Simulation summary

| compound | symmetry | functional | result | expt. |
|---|---|---|---|---|
| HfMoS$_2$ | R3m | rev-vdW-DF2 | volume 19.1 Å³ per atom | - |
| PbBi3 | R-3m | r2SCAN+rVV10 | formation energy 0.04 eV per atom | - |
| Rh$_4$AgIn$_5$ | R$\bar{3}$m | Meep, on r2SCAN | contrast of the mask's dense lines 96.3 %; mask's difference in best focus between two pitches 6.0 nm | - |
| GaAlS3 | Cc | r2SCAN | net magnetic moment 0.00 μB per atom | - |
| Sc$_3$ZnO | Pm$\bar{3}$m | r2SCAN | phonon-limited resistivity at 300 K along the best direction in r2SCAN, with any correction for spin-orbit coupling 23.69 μΩ cm | - |
| Lu$_4$ScRu$_3$ | P4/mmm | r2SCAN | volume 20.6 Å³ per atom | - |
| Sc$_2$TcCo (111) | Fm$\bar{3}$m | r2SCAN+rVV10 | work function 3.01 eV | - |
| PaGeTe | P4/nmm | optB86b-vdW | volume 24.8 Å³ per atom | - |
| Sc3SbTe2 | Cmcm | r2SCAN+rVV10 | shear modulus 42 GPa; Young's modulus 106 GPa | - |
| Mg$_2$Zn$_2$N$_2$IBr | Pbca | HSE06 | calculated band gap 3.48 eV | - |
| Pd2I3Br | P-1 | r2SCAN | volume 32.7 Å³ per atom | - |
| CaSn$_2$(OH)$_6$ | R$\bar{3}$ | r2SCAN | calculated band gap 3.45 eV | - |
| Ta$_2$C | Pnnm | r2SCAN | calculated band gap 0.00 eV | Ta2C (hexagonal L'3 type, P63/mmc): band gap 0 eV (a metal, no gap) |
| Cu$_2$CdTiSe$_4$ | I$\bar{4}$2m | HSE06 | net magnetic moment 0.00 μB per atom | - |
| Fe$_5$CoB$_2$ | Pmn2$_1$ | r2SCAN | shear modulus 96 GPa; Young's modulus 250 GPa | - |
| Rb$_2$CuZnSiAs$_3$ (11$\bar{1}$) | Pm | r2SCAN+rVV10 | surface energy 0.44 J/m² | - |
| γ-Nb$_4$N$_3$ | I4/mmm | r2SCAN | shear modulus 157 GPa; Young's modulus 401 GPa | - |
| Lu2W2O9 | Cmce | r2SCANh | volume 17.2 Å³ per atom | - |
| Ba$_2$SrY$_2$Cu$_2$PtO$_{10}$ | C2/m | r2SCAN+U | bulk modulus 116 GPa | - |
| Li$_3$Ag$_3$PbBr$_8$ | R3m | r2SCAN+rVV10 | shear modulus 12 GPa; Young's modulus 33 GPa | - |
| Ba$_2$GaNbN$_4$ | C2/c | HSE06 | formation energy -0.76 eV per atom | - |
| NbIn$_4$S$_2$ | P$\bar{3}$m1 | r2SCAN+rVV10 | shear modulus 14 GPa; Young's modulus 38 GPa | - |
| K$_4$Ag$_2$InAlAs$_4$ | C2/m | r2SCAN | net magnetic moment 0.00 μB per atom | - |
| rocksalt YTe | Fm$\bar{3}$m | LDA | density 6.57 g/cm³; energy above competing phases 38 meV/atom; states at Fermi level 0.56 per eV per atom | - |
| 9R-BaRuO3 | R-3m | r2SCAN | volume 13.8 Å³ per atom | volume 13.78 Å³/atom (diffraction) |
| Ga$_2$As$_2$HBr | R3m | HSE06+D3 | volume 21.8 Å³ per atom | - |
| Cu$_6$Pd$_4$Po$_4$Te$_7$ | P$\bar{3}$m1 | r2SCAN | net magnetic moment 0.00 μB per atom | - |
| CaO$_2$ | C2/c | r2SCAN+rVV10 | formation energy -2.23 eV per atom | CaO2 (CaC2 type, I4/mmm): formation enthalpy -157.5 kcal/mol (298 K) |
| Ag2Mg2Fe(PO4)3 | C2/c | r2SCAN+U | shear modulus 57 GPa; Young's modulus 149 GPa | - |
| YWN$_3$ | R$\bar{3}$ | r2SCAN | density 8.16 g/cm³; energy above competing phases 130 meV/atom; cohesive energy 6.38 eV/atom | - |
| Zn$_3$ZrTi$_2$N$_6$ | Cmc2$_1$ | r2SCANh | calculated band gap 2.27 eV | - |
| RuCd$_2$Sb (001) | P4$_2$/mnm | r2SCAN | surface energy 0.96 J/m² | - |